Simulation summary

We ran DFT (r2SCAN) on elpasolite Cs2LiYCl6 [Fm-3m] (under uniaxial strain of -1% in the [110] direction) and found that its calculated direct gap E_g,dir is 5.433 eV. In experiments on unstrained Cs2LiYCl6 (Fm-3m), the band gap is 7.5 eV (estimate from optical spectroscopy).
We ran HSE06@PBE on Ga2TeSe [P-3m1] (-1% biaxial strain in the (0001) plane) and found that its calculated direct gap E_g,dir is 1.223 eV. As measured, GaTe0.5Se0.5 (alloy, monoclinic, C2/m) has a band gap of 1.8 eV (nanostructure, photoluminescence).
When GaAlN2 [R3m] is calculated with GW (G0W0 from PBE), the calculated direct gap E_g,dir is 3.856 eV.
When Al4P3As [Amm2] (+2.4% uniaxial strain along [010]) is calculated with hybrid DFT (HSE06), the calculated direct gap E_g,dir is 2.038 eV.
We ran PBE0@PBE on zincblende SnC [F-43m] and found that its calculated direct gap E_g,dir is 1.845 eV.
We ran mBJ on YScAl2O6 [P-3m1] and found that its calculated direct gap E_g,dir is 5.739 eV.
When Ba4HfO6 [R-3c] (biaxial ε_∥ = +1%, (0001) plane) is calculated with PW91, the calculated direct gap E_g,dir is 3.021 eV.
When AlB3P4 [P-6m2] is calculated with DFT (LDA), the calculated direct gap E_g,dir is 0.498 eV.
We ran LAK on FeGa3 [P42/mnm] (+2.4% biaxial strain in the (001) plane) and found that its calculated direct gap E_g,dir is 1.092 eV.
We ran DFT (PBEsol) on Cd2Mg2ZnTe5 [R3m] and found that its calculated direct gap E_g,dir is 1.034 eV.
When LiSiNO [Pca2_1] (under uniaxial strain of -3.6% in the [010] direction) is calculated with DFT (PBE), the calculated direct gap E_g,dir is 5.637 eV.
We ran PBE0 on cubic CaTiO3 and found that its calculated direct gap E_g,dir is 4.550 eV. Experimentally, CaTiO3 (orthorhombic perovskite, Pnma) has a smallest direct gap of 3.5 eV (Gamma-Gamma, approximate).
We ran optB88-vdW on cubic CaZrO3 [Pm-3m] and found that its calculated direct gap E_g,dir is 3.678 eV.
We ran GW (G0W0 from PBE) on zincblende ZnO and found that its calculated direct gap E_g,dir is 1.524 eV. Experiment gives ZnO (F-43m) a band gap of 3.27 eV (zinc blende).
When Cd6S3Se2Te [P3m1] is calculated with hybrid DFT (HSE06), the calculated direct gap E_g,dir is 0.706 eV.
When Pb7S6Se [C2/m] (+2% uniaxial strain along [001]) is calculated with DFT (PBEsol) (remark: doubtful: the gap is so narrow that the bands may be crossed or inverted), the calculated direct gap E_g,dir is 0.197 eV.
When rutile TiO2 [P42/mnm] is calculated with B3LYP, the calculated direct gap E_g,dir is 3.640 eV. Experiment gives it a smallest direct gap of 3.2 eV (rutile).
We ran hybrid DFT (HSE06) on SrSbSe2F [P4/nmm] (biaxial ε_∥ = +2.4%, (001) plane) (remark: doubtful: the step to a band edge, which was taken from another method's bands, may not hold here) and found that its calculated direct gap E_g,dir is 0.182 eV.
We ran HSE06@PBE on CdHgZn2Te4 [I-4] (+2.25% uniaxial strain along [110]) and found that its calculated direct gap E_g,dir is 1.245 eV.
When rhombohedral BaTiO3 [R3m] (under uniaxial strain of -2% in the [0001] direction) is calculated with GW (G0W0 from LDA), the calculated direct gap E_g,dir is 4.548 eV. Experiment gives unstrained BaTiO3 (P4mm) a smallest direct gap of 3.05 eV (298 K, optical absorption).
When Cu2GaAlO4 [P-3m1] (biaxial ε_∥ = +3.6%, (10-10) plane) is calculated with rSCAN, the calculated direct gap E_g,dir is 2.174 eV.
We ran DFT (PBEsol) on InAl2As2Sb [Imm2] (ε = -3% along [001], all other strain components zero) and found that its calculated direct gap E_g,dir is 0.584 eV.
We ran HSE06@PBE on hexagonal CdS (at a pressure of 2 GPa) and found that its calculated direct gap E_g,dir is 2.088 eV. Measurements on CdS (P63mc) at ambient pressure find a band gap of 2.4 eV (295 K).
When MnPSe3 [C2/m] (on the lattice of MnPS3) is calculated with LDA+U, the calculated direct gap E_g,dir is 0.934 eV. In the lab, unstrained MnPSe3 (R-3) shows a band gap of 2.29 eV (295 K, optical transmission).